Within DFT-PBE, the (11-20) face of Co-Pd compound Co2Pd (P-3m1) (d_slab = 6.6 Å) is found to have a mean nearest-neighbour (NN) spacing of 2.422 Å, a slab thickness between the outermost nuclei of 5.535 Å and a shortest interatomic distance d_min of 2.329 Å. Within DFT-PBE, Ce3HfO8 (Pm-3m) is found to have a formation energy per atom of -3.43 eV atom⁻¹. Within DFT (LDA), a two-dimensional (2D) nanosheet of ordered GeS0.5Se0.5 (Pmc21) (1-layer) is found to have a directionally averaged hole effective mass (harmonic mean) of 0.301 mₑ. Within DFT-PBE, Cl6 Si1 Zn1 (R-3) is found to have an atomic volume of 21.5 Å³/atom. Within PW91, a (11-20) slab of cadmium silicon arsenide (around 8 Å in thickness, indices relative to the ordered structure's axes) is found to have a calculated lowest direct band-gap energy E_dir of 0.513 eV. Within HSE06@PBE, a two-dimensional (2D) nanosheet of Bi1 C1 Ga1 S1 (R3m) (2L) (remark: doubtful) is found to have an ionization potential (IP) of 6.56 eV. Within DFT-PBE, a (010) slab of Ge1 Si1 W1 (film thickness ca. 8 Å, Miller indices {001} in the underlying tetragonal lattice, Pd substitution at the outermost Ge positions) is found to have a mean nearest-neighbour (NN) spacing of 2.621 Å, a thickness d from the bottommost to the topmost atom of 7.186 Å and a nearest-neighbour distance from a substitution site to the rest of the slab of 2.802 Å. nickel monosulfide (P-3m1) was studied in DFT-r2SCAN, where its N(E) within ~0.4 eV of EF equals 0.701 states/eV per atom. Within DFT-PBEsol, the (100) aluminum antimonide surface (Cmcm) (d_slab = 10.9 Å) (remark: doubtful) is found to have a N(E) within ~0.2 eV of EF of 0.452 states/eV per atom. the (11-20) Al1 In4 N2 Sb3 surface (R3m) (d_slab = 6.2 Å) was studied in DFT-PBE, where its ionization potential (IP) equals 4.56 eV. Within DFT-PBE, the (100) face of Pt-Cu-Al compound PtCuAl4 (I422) (d_slab = 6.1 Å) is found to have a workfunction of 4.35 eV. Within HSE06@PBE, a two-dimensional (2D) nanosheet of ordered Sb2Se1.5Te1.5 (Cm) (1-layer) (remark: doubtful) is found to have an ionization potential (IP) of 5.54 eV. Within DFT-PBEsol, a (110) slab of gallium bismuthide (thickness ≈ 9 Å) is found to have a cell parameter a of 4.477 Å, a b lattice parameter of 6.332 Å, a mean nearest-neighbour (NN) spacing of 2.733 Å and a thickness d from the bottommost to the topmost atom of 7.350 Å. A two-dimensional (2D) nanosheet of ordered In0.5Ga0.5S (R3m) (2L) was studied in PBE+D3 (remark: doubtful), where its ionization potential (IP) equals 5.73 eV. Within DFT-PBEsol, the potassium magnesium nickel fluoride K2MgNiF6 (P4/mmm) is found to have an atomic volume of 12.8 Å³/atom. Within DFT-PBEsol, ordered Mg0.7Cd0.1Zn0.2S0.6Se0.4 (P1) is found to have a directionally averaged hole effective mass (harmonic mean) of 0.767 mₑ and a ΔE_mix vs. Imm2 Cd4ZnS3Se2 and Imm2 Mg4ZnS3Se2 of -2.363 meV/atom. the (10-10) ordered Mg0.5Zn0.5O surface (R-3m) (d_slab = 3.5 Å) was studied in HSE06@PBE, where its EA equals 3.87 eV. The (11-20) face of tin hafnium germanide SnHfGe2 (R3m) (d_slab = 8.7 Å) was studied in PET-OMat-S (machine-learned potential) (remark: doubtful: the cells may differ in a second way, such as a distortion that only some of them made, so their differences needn't come from the stated change), where its E_surf equals -0.30 J/m². Within DFT-PBEsol, ordered Sn0.125Si0.875 (P3m1) is found to have a N(E) within ~0.4 eV of EF of 0.100 states/eV per atom. Within DFT-HSE06, a two-dimensional (2D) nanosheet of alpha-germanium monosulfide (4L) is found to have an EA of 3.33 eV. Experimentally, GeS (Pnma) has an electron affinity of 4.11 eV (photoemission ionisation energy minus band gap). ordered Ge0.5Si0.5O2 (P-421m) was studied in optB88-vdW, where its calculated VBM–CBM gap equals 3.13 eV. Within AM05, the (001) ordered Sn0.5Ge0.5O2 surface (P-421m) (d_slab = 12.2 Å) is found to have a calculated VBM–CBM gap of 0.00 eV. the magnesium tin arsenide MgSnAs2 (R3m) was studied in vdW-DF-cx (remark: doubtful: it includes the strain energy of another functional's geometry), where its formation energy per atom equals -0.22 eV atom⁻¹. Within r2SCAN+rVV10, the (010) face of indium gallium antimonide In2GaSb3 (Imm2) (d_slab = 20.3 Å) is found to have a calculated lowest direct band-gap energy E_dir of 0.438 eV. Within HSE06@PBE, ordered Mg0.2Zn0.8S0.2Se0.8 (R3m) is found to have a calculated widest DOS gap near the Fermi level EF of 2.449 eV and a calculated electronic gap between occupied and empty levels of 2.449 eV. Within DFT-HSE06, the (100) Ba1 Bi1 Cl1 O2 surface (Cmcm) (d_slab = 5.8 Å) is found to have a calculated lowest direct band-gap energy E_dir of 3.722 eV. Measurements on bulk Ba1 Bi1 Cl1 O2 (Cmcm) find a band gap of 3.71 eV (powder, UV-vis diffuse reflectance). the (001) θ-aluminium oxide surface (C2/m) (d_slab = 10.9 Å) was studied in DFT (LDA), where its E_surf equals 1.89 J/m². When Al2O3 (phase not stated) is measured, the mean surface energy is 0.905 J/m² (face). Within DFT-PBEsol, the (001) surface of Ag (Fm-3m) (12.4 Å film) is found to have a workfunction of 4.38 eV. As measured, the (001) surface of Ag (Fm-3m) has a work function of 4.64 eV (fcc, single crystal, (001) face). Within DFT-PBE, titania (P6222) is found to have an ε(0) of 8.5. In the lab, TiO2 (rutile, P42/mnm) shows a static permittivity of 173 (single crystal, along the principal crystal axis). the magnesium cobalt silicide MgCo6Si6 (P6/mmm) was studied in DFT (LDA) (remark: doubtful: it includes the strain energy of another functional's geometry), where its formation energy per atom equals -0.46 eV atom⁻¹. Within DFT-r2SCAN, the (11-20) surface of Mg2Hg2S3Se (R3m) (4.2 Å film) is found to have a mean nearest-neighbour (NN) spacing of 2.392 Å, a slab thickness between the outermost nuclei of 2.511 Å and a shortest interatomic distance d_min of 2.360 Å. A neutral Al vacancy (site 2 of 3) in GaAl5As6 (Pmm2) (24-atom cell) was studied in DFT-PBEsol, where its calculated widest DOS gap near the Fermi level EF equals 0.775 eV and its calculated electronic gap between occupied and empty levels equals 0.000 eV.